{"formula": "Na2LiAu3C6", "sg": "R32, #155", "xc": "HSE06", "ΔEf [eV atom⁻¹]": 0.2}
{"formula": "In5Ga3Se8", "sg": "P3m1, #156", "xc": "rev-vdW-DF2", "ΔEf [eV atom⁻¹]": -0.5}
{"formula": "CrPt2Zn", "sg": "P4/mmm, #123", "xc": "LDA", "remark": "doubtful: it includes the strain energy of another functional's geometry", "ΔEf [eV atom⁻¹]": -0.3}
{"formula": "Sr3RuFe2O9", "sg": "P4/mmm", "xc": "PBEsol", "remark": "doubtful", "ΔEf [eV atom⁻¹]": -2.1}
{"formula": "In4Al2N3As3", "sg": "P3m1, #156", "xc": "PET-OMat-S (machine-learned potential)", "ΔEf [eV atom⁻¹]": -0.1}
{"formula": "TiNb3Co8Al4", "sg": "Pm-3m, #221", "xc": "r²SCAN", "remark": "doubtful: it includes the strain energy of another functional's geometry", "ΔEf [eV atom⁻¹]": -0.5}
{"formula": "Ta5Fe4Cu", "sg": "P4/mmm, #123", "xc": "r²SCAN", "remark": "doubtful: it includes the strain energy of another functional's geometry", "ΔEf [eV atom⁻¹]": 0.0}
{"formula": "LiNbO3-type TiNiO3", "xc": "r²SCAN", "remark": "not the ground state", "ΔEf [eV atom⁻¹]": -2.5, "experimental value": "TiNiO3 (R-3): formation enthalpy = -1202 kJ/mol (298 K, Kubaschewski's thermochemical tables)"}
{"formula": "CaTiF6", "sg": "Fm-3m, #225", "xc": "LAK", "remark": "doubtful: it includes the strain energy of another functional's geometry", "ΔEf [eV atom⁻¹]": -4.0}
{"formula": "C24H15F6O8PTe8", "sg": "P-1", "xc": "r2SCAN+D3(BJ)", "ΔEf [eV atom⁻¹]": -0.4}
{"formula": "Pd12InSn2", "sg": "I4/m", "xc": "PBEsol", "ΔEf [eV atom⁻¹]": -0.4}
{"formula": "TiCo2PdSi4", "sg": "Pm", "xc": "r²SCAN", "ΔEf [eV atom⁻¹]": -0.3}
{"formula": "RaCaScSbO6", "sg": "F-43m", "xc": "PBEsol", "ΔEf [eV atom⁻¹]": -2.7}
{"formula": "WTiTe4", "sg": "Cm, #8", "xc": "r2SCAN-L", "remark": "doubtful: it includes the strain energy of another functional's geometry", "ΔEf [eV atom⁻¹]": -0.3}
{"formula": "Mg5Sn2", "sg": "C2/m, #12", "xc": "PBEsol", "ΔEf [eV atom⁻¹]": -0.1}
{"formula": "Sc4AsTe4", "sg": "C2/m, #12", "xc": "r²SCAN", "ΔEf [eV atom⁻¹]": -1.5}
{"formula": "SrRu2S6", "sg": "P-31m, #162", "xc": "PBEsol", "ΔEf [eV atom⁻¹]": -0.6}
{"formula": "Mg2Hg2STe3", "sg": "R3m, #160", "xc": "SevenNet-l3i5 (machine-learned potential)", "ΔEf [eV atom⁻¹]": -0.5}
{"formula": "Li2KICl2", "sg": "I-42m, #121", "xc": "HSE06", "ΔEf [eV atom⁻¹]": -1.8}
{"formula": "IrRu7", "sg": "Fm-3m, #225", "xc": "WC", "remark": "doubtful: it includes the strain energy of another functional's geometry", "ΔEf [eV atom⁻¹]": 0.1}
{"formula": "V2Pt6B", "sg": "Fm-3m, #225", "xc": "GAM", "ΔEf [eV atom⁻¹]": -0.3}
{"formula": "Y2Mn2Ga2Si", "sg": "C2/m, #12", "xc": "PBEsol", "ΔEf [eV atom⁻¹]": -0.4}
{"formula": "InB4P5", "sg": "R3m, #160", "xc": "MS-B86bl", "remark": "doubtful: it includes the strain energy of another functional's geometry", "ΔEf [eV atom⁻¹]": -0.2}
{"formula": "Ti4PtSe10", "sg": "P-3m1, #164", "xc": "LDA", "remark": "doubtful: it includes the strain energy of another functional's geometry", "ΔEf [eV atom⁻¹]": -1.0}
{"formula": "Pd7Ge", "sg": "Fm-3m, #225", "xc": "HSE06", "ΔEf [eV atom⁻¹]": -0.3}
{"formula": "TaW5Mo4", "sg": "P4/mmm, #123", "xc": "PET-OMAD-S (machine-learned potential)", "ΔEf [eV atom⁻¹]": 0.0}
{"formula": "NaSnAs", "sg": "R-3m, #166", "xc": "TM", "remark": "doubtful: it includes the strain energy of another functional's geometry", "ΔEf [eV atom⁻¹]": -0.3}
{"formula": "MgCdS2", "sg": "Pmc21, #26", "xc": "PBEsol", "ΔEf [eV atom⁻¹]": -1.0}
{"formula": "Sc3AlTe6", "sg": "R-3, #148", "xc": "SG4", "ΔEf [eV atom⁻¹]": -1.0}
{"formula": "In3Ga4Sb3As4", "sg": "R3m, #160", "xc": "r²SCAN", "ΔEf [eV atom⁻¹]": -0.3}
{"formula": "Ti6AlSn", "sg": "Pmm2, #25", "xc": "vdW-DF-C09", "remark": "doubtful: it includes the strain energy of another functional's geometry", "ΔEf [eV atom⁻¹]": -0.3}
{"formula": "In2Ga2Al3As7", "sg": "R3m, #160", "xc": "PET-OMat-S (machine-learned potential)", "ΔEf [eV atom⁻¹]": -0.3}